## PuSi3 (space group P4/mmm)
r2SCAN meta-GGA results
density of states within about 0.4 eV of the Fermi level: 0.681 states/eV per atom
shear modulus (Hill average): 83.05 GPa
Young's modulus (Hill average): 195.4 GPa
elastic constant C11: 210.9 GPa
elastic constant C12: 47.38 GPa
elastic constant C13: 46.12 GPa

## trigonal ZrTiVN3 (zirconium titanium vanadium nitride) (space group P-3m1, trigonal), ordered P-3m1 structure with 0% unlike-atom pairs
rSCAN results
density of states within about 0.4 eV of the Fermi level: 0.573 states/eV per atom

## orthorhombic Fe-Co-Al compound Fe7Co2Al3 (space group Immm, orthorhombic), ordered Immm structure with 67% unlike-atom pairs
DFT-LDA results
density of states within about 0.4 eV of the Fermi level: 1.134 states/eV per atom
spin polarisation near the Fermi level: -43.15 %
largest spin moment on one atom: 2.294 μB

## orthorhombic PSnTe2Y4 (space group Imma, orthorhombic), ordered C2/m structure with 62% unlike-atom pairs
r2SCAN meta-GGA results
density of states within about 0.4 eV of the Fermi level: 0.262 states/eV per atom
energy relative to the P2/m order with 46% unlike pairs: 74.37 meV/atom

## rhombohedral Ca3GeNi7Si (space group R3m, rhombohedral)
HSE06 hybrid DFT results
density of states within about 0.4 eV of the Fermi level: 0.361 states/eV per atom

## tetragonal La-Al-Sn compound La12AlSn3 (space group P4/mmm, tetragonal)
HSE12 results
density of states within about 0.4 eV of the Fermi level: 0.854 states/eV per atom

## Ir2CoPdSi2 (space group P3m1), -1% biaxial strain in the (0001) plane
SOGGA results
density of states within about 0.4 eV of the Fermi level: 0.634 states/eV per atom
spin polarisation near the Fermi level: -25.10 %
largest spin moment on one atom: 1.065 μB
energy relative to the unstrained cell: 3.604 meV/atom
mean in-plane stress, positive in tension: -4.438 GPa

## tetragonal Zr-V compound Zr4V5 (space group I4/mmm, tetragonal), ferromagnetic
DFT (PBEsol) results
density of states within about 0.4 eV of the Fermi level: 1.543 states/eV per atom
spin polarisation near the Fermi level: -1.24 %

## orthorhombic Fe-In-Sn-Pb compound Fe6In2SnPb3 (space group Imm2, orthorhombic), under 3 GPa pressure
HSE06 hybrid DFT results
remark: not the ground state
density of states within about 0.4 eV of the Fermi level: 0.332 states/eV per atom
spin polarisation near the Fermi level: -11.08 %
largest spin moment on one atom: 2.952 μB

## orthorhombic Zr3Ni4Ge4 (zirconium nickel germanide) (space group Immm, orthorhombic), shear strain of +1.5% between the [100] and [010] directions
r2SCAN meta-GGA results
density of states within about 0.4 eV of the Fermi level: 0.404 states/eV per atom
energy relative to the unstrained cell: 1.213 meV/atom
shear stress: 1.727 GPa

## trigonal Au-Ni-Cu-In compound AuNi4Cu4In3 (space group P3m1, trigonal), under 3 GPa pressure
DFT-LDA results
density of states within about 0.4 eV of the Fermi level: 0.480 states/eV per atom

## cubic Mn23Si6 (manganese silicide) (space group Fm-3m, cubic), under 1.5 GPa pressure
BEEF-vdW results
remark: doubtful
density of states within about 0.4 eV of the Fermi level: 1.002 states/eV per atom
spin polarisation near the Fermi level: 7.76 %
largest spin moment on one atom: 3.352 μB

## monoclinic FNa2S2V (space group C2/m, monoclinic)
r2SCAN meta-GGA results
density of states within about 0.4 eV of the Fermi level: 0.312 states/eV per atom
largest spin moment on one atom: 1.670 μB

## tetragonal Pt-Ni compound Pt5Ni (space group P4/mmm, tetragonal), non-spin-polarized
DFT-LDA results
density of states within about 0.4 eV of the Fermi level: 1.595 states/eV per atom

## cubic CrBiO3 (chromium bismuth oxide) (space group Pm-3m, cubic)
N12 results
density of states within about 0.4 eV of the Fermi level: 0.320 states/eV per atom
largest spin moment on one atom: 2.495 μB
expt.: CrBiO3 (monoclinic distorted perovskite, C2/c): ordered moment = 2.55 μB (powder, for Cr, neutron diffraction)

## monoclinic ordered Mo0.5W0.5Pt2Si3 (space group Pm, monoclinic), (001) plane strained biaxially by -2%
rSCAN results
density of states within about 0.4 eV of the Fermi level: 0.205 states/eV per atom

## trigonal C3Si2W (space group P3m1, trigonal), under 6 GPa pressure
LAK results
density of states within about 0.4 eV of the Fermi level: 0.241 states/eV per atom

## HfTaNb2S8 (space group C2/m), +3% biaxial strain in the (100) plane
r2SCAN+D3(BJ) results
density of states within about 0.4 eV of the Fermi level: 0.419 states/eV per atom
energy relative to the unstrained cell: 21.11 meV/atom
mean in-plane stress, positive in tension: 5.229 GPa

## rhombohedral Cd7S5SeTe (space group R3m, rhombohedral)
DFT (PBEsol) results
density of states within about 0.4 eV of the Fermi level: 0.133 states/eV per atom

## orthorhombic Mg2PdO3 (magnesium palladium oxide) (space group Immm, orthorhombic)
TM results
remark: doubtful: a missing or small moment may come from starting with too little spin, or none
density of states within about 0.4 eV of the Fermi level: 0.486 states/eV per atom

## Ba5Sr3Ca2Zn2 (space group I4mm), I4mm order with 47% unlike pairs
DFT (PBEsol) results
density of states within about 0.4 eV of the Fermi level: 1.252 states/eV per atom
energy relative to the Imm2 order: -5.466 meV/atom

## orthorhombic Mg-Pd-Cu compound Mg4Pd3Cu (space group Cmmm, orthorhombic)
r2SCAN+D3(BJ)+SOC results
density of states within about 0.4 eV of the Fermi level: 0.338 states/eV per atom

## orthorhombic Pt-Cu-Al compound Pt5Cu2Al7 (space group Cmmm, orthorhombic), (001) plane strained biaxially by -2.4%
r2SCAN meta-GGA results
density of states within about 0.4 eV of the Fermi level: 0.239 states/eV per atom
mean in-plane stress, positive in tension: -4.133 GPa

## monoclinic InSnSb (indium tin antimonide) (space group Cm, monoclinic)
HSE06 hybrid DFT results
density of states within about 0.4 eV of the Fermi level: 0.376 states/eV per atom